DFT results

Calculations on orthorhombic ErTeI (space group Pmmn, no. 59) with vdW-DF-cx yield a V/N of 36 Å3/atom. With DFT (r2SCAN), we obtain for orthorhombic Al2Te3 (space group Imm2, no. 44) a V/N of 33 Å3/atom. With DFT (r2SCAN), we obtain for hexagonal Sc2WAlC2 (space group P6_3/mmc, no. 194) a V/N of 14 Å3/atom. With DFT (r2SCAN), we obtain for KYO2 (space group R-3m) a V/N of 16 Å3/atom. Calculations on orthorhombic CsNdHgSe3 (space group Cmcm, no. 63) with DFT (r2SCAN) yield a V/N of 33 Å3/atom. In the lab, it shows a volume of 31.80 Å³/atom (153 K, diffraction). Calculations on cubic Sr2GaNbO6 (space group Fm-3m, no. 225) with DFT (r2SCAN) yield a V/N of 12 Å3/atom. With DFT (r2SCAN), we obtain for tetragonal Ti4Nb2O7 (space group I4/mmm, no. 139) a V/N of 11 Å3/atom. With DFT (r2SCAN), we obtain for LiBa2NpO6 (space group I4/m) a V/N of 15 Å3/atom. Calculations on GaAl3O6 (space group Pna21) (no spin) with DFT (r2SCAN) yield a V/N of 9 Å3/atom. With DFT-PBEsol, we obtain for cubic AuTlPb (space group F-43m, no. 216) a V/N of 27 Å3/atom. With DFT (r2SCAN), we obtain for NaN3 (space group P6/mmm) a V/N of 19 Å3/atom. Calculations on rhombohedral La2Hg6Cd8Zn3 (space group R-3m, no. 166) (spin-unpolarized) with DFT (r2SCAN) yield a V/N of 22 Å3/atom.